According to rev-vdW-DF2, Ta₂Mo₂AsP₃ (space group Cm) has a near-Fermi-level density of states (DOS, window half-width ≈ 0.2 eV) of 0.310 states/eV per atom. At the DFT (PBEsol) level, a (112̄0)-oriented surface of ordered W₀.₅Mo₀.₅N (space group P6̄m2) (4.3 Å film) shows a near-Fermi-level density of states (DOS, window half-width ≈ 0.2 eV) of 0.635 states/eV per atom. According to vdW-DF-cx, Co₂AgCu (space group Cm) has a near-Fermi-level density of states (DOS, window half-width ≈ 0.2 eV) of 0.912 states/eV per atom, an average Fermi velocity of 2.888 10⁵ m/s, a spin polarization near E_F of -63.43 % and a maximum local spin moment of 1.567 μB. At the vdW-DF-cx level, a (110)-oriented surface of NbRu₂Al (space group Fm3̄m) (6.4 Å film) shows a near-Fermi-level density of states (DOS, window half-width ≈ 0.2 eV) of 0.756 states/eV per atom. According to WC, a (0001) film of Ag (about 7 Å thick, with Au for the outermost Ag) has a near-Fermi-level density of states (DOS, window half-width ≈ 0.2 eV) of 0.302 states/eV per atom. At the rev-vdW-DF2 level, MgCuAs (space group P4/nmm) shows a near-Fermi-level density of states (DOS, window half-width ≈ 0.2 eV) of 0.061 states/eV per atom. At the DFT (PBE) level, a (010)-oriented surface of TaW (space group Cmmm) (9.2 Å film) shows a near-Fermi-level density of states (DOS, window half-width ≈ 0.2 eV) of 0.822 states/eV per atom. At the DFT (PBEsol) level, the (110) surface of Cr2In (space group I4/mmm) (4.3 Å film) shows a near-Fermi-level density of states (DOS, window half-width ≈ 0.2 eV) of 1.023 states/eV per atom. At the DFT (PBEsol) level, LaMnSi (space group P4/nmm) shows a near-Fermi-level density of states (DOS, window half-width ≈ 0.2 eV) of 0.764 states/eV per atom, a spin polarization near E_F of -63.11 % and a maximum local spin moment of 1.806 μB. Measurements on LaMnSi (P4/nmm) find an ordered moment of 3.27 μB (for Mn, at 1.4 K, by neutron diffraction, on a polycrystal). At the RPBE level, a (101̄0)-oriented surface of hcp Ru (4.7 Å film) shows a near-Fermi-level density of states (DOS, window half-width ≈ 0.2 eV) of 1.450 states/eV per atom. According to DFT-LDA, a (010)-oriented surface of oP10-FeB₄ (5.3 Å film) (remark: doubtful) has a near-Fermi-level density of states (DOS, window half-width ≈ 0.2 eV) of 0.483 states/eV per atom. At the DFT (PBE) level, a (001)-oriented surface of Ni₃In₂Bi₂ (space group C2/m) (5.2 Å film) shows a near-Fermi-level density of states (DOS, window half-width ≈ 0.2 eV) of 0.602 states/eV per atom.